Simulation summary

Calculations on CrBr2 (space group C2/m) with HSE yield a largest local spin magnetic moment μ_spin of 3.722 μB.
With SevenNet-l3i5 (machine-learned potential), we obtain for Fe5Ge3 (space group I4/mcm) a C11 of 188.4 GPa, a C12 of 115.8 GPa, a C13 of 46.86 GPa, a C33 of 153.1 GPa and a C44 of 33.83 GPa.
With mBEEF, we obtain for Pt10FeNi (space group P2/m, monoclinic) (remark: not the ground state; doubtful: it includes the strain energy of another functional's geometry) a formation energy from the elements of -0.09 eV/atom.
Calculations on barium metastannate (space group R-3, rhombohedral) (at 15 GPa) with rigid-ion Morse (force field) yield a V/N of 14.5 Å^3/atom. As measured, BaSnO3 (Pm-3m) at ambient pressure has a volume of 13.87 Å³/atom (diffraction).
With MS-B86bl, we obtain for AgInSb (space group I4mm) a D(E) averaged from about 0.2 eV below to about 0.2 eV above EF of 0.449 states/eV per atom and a mean Fermi velocity ⟨vF⟩ of 8.643 10⁵ m/s.
With HSE, we obtain for Hf2RuAl3 (space group P63/mmc) (+3.6% uniaxial strain along [11-20]) a V/N of 17.0 Å^3/atom.
With GGA-PBEsol, we obtain for Ba2SrAu3In9 (space group Fmm2, orthorhombic) a D(E) averaged from about 0.4 eV below to about 0.4 eV above EF of 0.414 states/eV per atom.
With DFT-LDA, we obtain for InZnVF6 (space group P312, trigonal) (spins ferromagnetic) a V/N of 14.4 Å^3/atom.
With GGA-PBEsol, we obtain for Fe5Al6 (space group Immm, orthorhombic) (-0.5% biaxial strain in the (010) plane) a maximum distance from Al to its first-shell neighbors of 3.191 Å and a relative change in the (010) interplanar spacing of 0.502 %.
Calculations on Na4TiVF10 (space group C2/m) with GGA-PBEsol yield a computed energy gap of 0.00 eV.
Calculations on Ti3Fe4In (space group P4/mmm, tetragonal) with mBEEF yield a reflectivity at 589 nm of 55.50 %, an index of refraction at 589 nm of 5.057, an extinction coefficient at 589 nm of 2.961, an index of refraction at 193 nm of 1.141 and an extinction coefficient at 193 nm of 2.287.
With HSE06+D3(BJ), we obtain for WHfS4 (space group P-6m2) a D(E) averaged from about 0.2 eV below to about 0.2 eV above EF of 0.133 states/eV per atom.
Calculations on SrY2S4 (space group P2/m, monoclinic) with GGA-PBEsol yield a compression modulus of 51 GPa.
With GGA-PBEsol, we obtain for Ga2Al5Bi7 (space group R3m, rhombohedral) a formation energy from the elements of 0.10 eV/atom.
With HSE, we obtain for K2AuLiTe2 (space group C2/m, monoclinic) a photon energy at which the absorption coefficient reaches 10 μm⁻¹ of 3.104 eV, a reflectivity at 589 nm of 16.79 %, an index of refraction at 589 nm of 2.388, an extinction coefficient at 589 nm of 0.000, an index of refraction at 193 nm of 1.460 and an extinction coefficient at 193 nm of 1.629.
With RPA@r2SCAN, we obtain for HgSnBi2 (space group P4/mmm, tetragonal) an energy difference ΔE with respect to the Fm-3m ordered configuration of 4.805 meV per atom.
Calculations on TaAu2 (space group Immm, orthorhombic) with TM yield a D(E) averaged from about 0.2 eV below to about 0.2 eV above EF of 0.411 states/eV per atom and a mean Fermi velocity ⟨vF⟩ of 4.556 10⁵ m/s.
With GGA-PBEsol, we obtain for CoNi2Li (space group P4/mmm, tetragonal) a C12 of 19.11 GPa, a C13 of 78.08 GPa, a C33 of 138.4 GPa, a C44 of 74.42 GPa, a largest local spin magnetic moment μ_spin of 1.581 μB and a magnetocrystalline anisotropy per atom (positive favours an easy axis over an easy plane) of -0.019 meV per atom.
Calculations on MgHfTiO5 (space group Cmc2_1, orthorhombic) (+0.8% biaxial strain in the (001) plane) with GGA-PBEsol (remark: doubtful) yield an electron band mass of 2.56 m0.
Calculations on MoW3S7Te (space group P3m1, trigonal) with rev-vdW-DF2 yield a computed minimum direct energy gap of 0.956 eV.
With TASK, we obtain for TiMoGe (space group Pnma, orthorhombic) (+1% uniaxial strain along [010]) a D(E) averaged from about 0.4 eV below to about 0.4 eV above EF of 0.460 states/eV per atom.
With GGA-PBEsol, we obtain for Pb3ZrTi2O9 (space group P4/mmm, tetragonal) (at 1.5 GPa) a reciprocal of the direction-averaged inverse hole effective mass of 0.418 m0.
Calculations on Pd3Ni3GeSi5 (space group P4mm, tetragonal) with optB86b-vdW yield a V/N of 13.3 Å^3/atom.
With DFT-LDA, we obtain for C10H4N4S4 (space group P21/c) an electron band mass of 3.79 m0.